{"compound": "Co3Ni2AgIn2", "space_group": "R3m", "method": "r²SCAN+rVV10", "remark": "doubtful: it includes the strain energy of another functional's geometry", "formation energy [eV/atom]": 0.2}
{"compound": "U3Si", "space_group": "I4/mmm", "method": "PBEsol+SOC", "formation energy [eV/atom]": -0.3, "experiment": "U3Si (I4/mcm): formation enthalpy = -0.27 eV/atom (fluorine bomb calorimetry)"}
{"compound": "Hg2MgTe3", "space_group": "P-3m1", "method": "PET-OMat-S (machine-learned potential)", "formation energy [eV/atom]": -0.2}
{"compound": "VTi2Si2C5", "space_group": "P3m1", "method": "SOGGA11", "formation energy [eV/atom]": -0.2}
{"compound": "Ag3In2", "space_group": "P-3m1", "method": "hybrid DFT (HSE06)", "formation energy [eV/atom]": 0.0}
{"compound": "Ba4YSbSe8", "space_group": "Cmmm", "method": "MACE-MPA-0 (machine-learned potential)", "formation energy [eV/atom]": -1.5}
{"compound": "HfTiNi4Si4", "space_group": "Cmmm", "method": "DFT (r2SCAN)", "formation energy [eV/atom]": -0.7}
{"compound": "NbW3Se5Te3", "space_group": "P3m1", "method": "HSE06+D3(BJ)", "remark": "doubtful: it includes the strain energy of another functional's geometry", "formation energy [eV/atom]": -0.5}
{"compound": "BaAg2SiS3Se", "space_group": "Cmm2", "method": "WC", "formation energy [eV/atom]": -1.0}
{"compound": "Zr6RuSi2", "space_group": "P-62m", "method": "DFT (r2SCAN)", "formation energy [eV/atom]": -0.6}
{"compound": "EuSrTi2O6", "space_group": "I-42m", "method": "MACE-MPA-0 (machine-learned potential)", "formation energy [eV/atom]": -3.3}
{"compound": "HgSc4P4Te", "space_group": "R3m", "method": "MACE-MPA-0 (machine-learned potential)", "formation energy [eV/atom]": -1.0}
{"compound": "Zr2InGe", "space_group": "P4/mmm", "method": "DFT (r2SCAN)", "formation energy [eV/atom]": -0.5}
{"compound": "PdGeS2Se", "space_group": "C2/m", "method": "DFT (LDA)", "remark": "doubtful: it includes the strain energy of another functional's geometry", "formation energy [eV/atom]": -0.4}
{"compound": "Sc3RhCo2", "space_group": "I4/mmm", "system": "I4/mmm-ordered, unlike-pair fraction 67%", "method": "DFT (PBEsol)", "formation energy [eV/atom]": -0.6}
{"compound": "Pd2Ni", "space_group": "P-3m1", "method": "RPA@PBEsol", "remark": "doubtful: it includes the strain energy of another functional's geometry", "formation energy [eV/atom]": 0.0}
{"compound": "Ga5B3N7As", "space_group": "P3m1", "method": "rVV10", "formation energy [eV/atom]": -0.3}
{"compound": "Ba2CuInO3S", "space_group": "P4/nmm", "method": "DFT (PBEsol)", "formation energy [eV/atom]": -1.9}
{"compound": "Ta3Co3Cu4", "space_group": "P3m1", "method": "optPBE-vdW", "remark": "doubtful: it includes the strain energy of another functional's geometry", "formation energy [eV/atom]": 0.3}
{"compound": "LaTlInBiSe4", "space_group": "P2/m", "method": "DFT (r2SCAN)", "formation energy [eV/atom]": -1.0}
{"compound": "ZnIn2GeO6", "space_group": "P-6m2", "method": "AM05", "remark": "doubtful: it includes the strain energy of another functional's geometry", "formation energy [eV/atom]": -1.4}
{"compound": "CrAg5P", "space_group": "P4/mmm", "method": "OFR2", "remark": "not the ground state; doubtful: it includes the strain energy of another functional's geometry", "formation energy [eV/atom]": 0.3}
{"compound": "BaZnHgGa2", "space_group": "Imm2", "method": "r²SCAN+SOC", "formation energy [eV/atom]": -0.4}
{"compound": "IrNTe", "space_group": "P2_1/c", "method": "DFT (r2SCAN)", "remark": "doubtful: two programs disagree under PBEsol", "formation energy [eV/atom]": 0.3}
{"compound": "Pb2Cd2SnSe5", "space_group": "C2/m", "method": "MACE-MPA-0 (machine-learned potential)", "formation energy [eV/atom]": -0.5}
{"compound": "NaGaBi", "space_group": "C2/m", "method": "DFT (r2SCAN)", "formation energy [eV/atom]": -0.3}
{"compound": "MgIn2SiSn2", "space_group": "Ibam", "method": "optB88-vdW", "remark": "doubtful: it includes the strain energy of another functional's geometry", "formation energy [eV/atom]": 0.1}
{"compound": "C5H8BrIN2OTe", "space_group": "P-1", "method": "DFT (r2SCAN)", "remark": "doubtful: it includes the strain energy of another functional's geometry", "formation energy [eV/atom]": -0.3}
{"compound": "BaMgBi2", "space_group": "I4/mmm", "method": "hybrid DFT (HSE06)", "formation energy [eV/atom]": -0.8}
{"compound": "Co2Cu2In2BiSb", "space_group": "P1", "system": "P1-ordered, unlike-pair fraction 50%", "method": "optPBE-vdW", "remark": "doubtful: it includes the strain energy of another functional's geometry", "formation energy [eV/atom]": 0.1}
{"compound": "C10H6Br2CuI4N2", "space_group": "P-1", "method": "HSE06+D3(BJ)", "remark": "doubtful: it includes the strain energy of another functional's geometry", "formation energy [eV/atom]": 0.0}
{"compound": "HfSn2S4Se2", "space_group": "P-3m1", "method": "DFT (r2SCAN)", "remark": "doubtful: it includes the strain energy of another functional's geometry", "formation energy [eV/atom]": -0.9}